Compound; Space group; Theory; Remark; Result; experimental value
O3-type CrNaS2; -; r²SCAN; -; mean electron effective mass 0.76 m_e; -
YBr4O(ClO2); P-1; derived from perturbation theory for the dielectric response (r²SCAN); -; birefringence within the layers 0.656; -
Na2ZnSn5; I-42d; r²SCAN; -; calculated band gap 0.62 eV; -
hexagonal CuGeLu; P6_3mc, hexagonal; r²SCAN; -; net magnetic moment 0.00 μB/atom; -
monoclinic AgCuNa4Sb2; C2/m, monoclinic; r²SCAN+rVV10; -; "density 4.25 g/cm³; energy above competing phases 18 meV/atom; cohesive energy 2.56 eV/atom"; -
tetragonal CdPt2Tc; P4/mmm, tetragonal; a learned potential, which relaxed it where DFT didn't; -; "volume, as a learned potential alone relaxes it 15.44 Å³ per atom; formation energy, as a learned potential alone relaxes it -0.238 eV per atom; energy above rivals, as a learned potential alone relaxes it 64 meV per atom"; -
tetragonal Hg2KMg2; I4/mmm, tetragonal; GGA-PBE; -; formation energy -0.18 eV/atom; -
monoclinic AsHf2RbS3; Cm, monoclinic; r²SCAN+rVV10; -; net magnetic moment 0.00 μB/atom; -
monoclinic As2Rh; P2_1/c, monoclinic; r²SCAN+rVV10; -; "density 8.09 g/cm³; energy above competing phases -70 meV/atom; cohesive energy 4.56 eV/atom"; density = 8.15 g/cm³ (CoSb2 type, X-ray density, X-ray diffraction)
monoclinic Br2Ge3Se2; Cm, monoclinic; r²SCAN+rVV10; -; volume 26.6 Å³/atom; -
In(NO3)2F; P-1; r²SCAN+rVV10; -; "density 3.34 g/cm³; energy above competing phases 8 meV/atom; cohesive energy 3.89 eV/atom"; -
orthorhombic FNa3O10P2Ti2; Fmm2, orthorhombic; Boltzmann equation in r²SCAN; -; mean lattice thermal conductivity in r2SCAN at 300 K 2.1 W/(m K); -
orthorhombic BaBr4InK; I2_12_12_1, orthorhombic; r²SCAN+rVV10; -; volume 33.1 Å³/atom; -
Y6C3I7; Cm; GGA-PBE; -; "lowest plasma frequency of any direction 0.10 eV; highest plasma frequency of any direction 1.94 eV; root-mean-square Fermi velocity 2.79 10⁵ m/s; resistivity times mean free path 118.1 10⁻¹⁶ Ω m²; resistivity times mean free path, along the best axis 40.2 10⁻¹⁶ Ω m²; spin polarisation of the current, negative for the minority spin 0.0 %"; -
wurtzite BrLi; -; r²SCAN; without LO-TO splitting; highest zone-center phonon frequency 339 cm-1; BrLi (Fm-3m): highest zone-centre phonon = 170 cm⁻¹ (film, far-infrared transmission)
monoclinic Hg2O12Sr2U3; C2/m, monoclinic; r²SCAN; -; calculated band gap 1.90 eV; -
tetragonal B2MoNb2; P4/mbm, tetragonal; r²SCAN; -; volume 12.2 Å³/atom; -
triclinic GeHf3O8; P1, triclinic; DD-r²SCANH with spin-orbit coupling; -; excess of the least direct gap over the band gap by DD-r2SCANH 0.04 eV; -
trigonal CaH6IrK3; P312, trigonal; r²SCAN; -; "highest vibration at Γ, without the longitudinal shift 2090 cm⁻¹; lowest optical vibration -144 cm⁻¹"; -
orthorhombic AlHO2; Pmn2_1, orthorhombic; r²SCAN+D4; -; "depth of the polar well 13.7 meV per atom; barrier to reversing the polarisation 13.7 meV per atom"; -
rhombohedral Cr2CuNiO6; R3, rhombohedral; r²SCAN+U; -; volume 9.5 Å³/atom; -
orthorhombic CaN2Sr3Tl2; Amm2, orthorhombic; rev-vdW-DF2; -; calculated band gap 0.00 eV; -
rhombohedral CdInNi3S2; R-3m, rhombohedral; r²SCAN; -; resistivity at 300 K of a square wire 8 nm wide in r2SCAN 26.4 μΩ cm; -
Si2SBr2; C2/m; HSE; -; calculated band gap 1.68 eV; -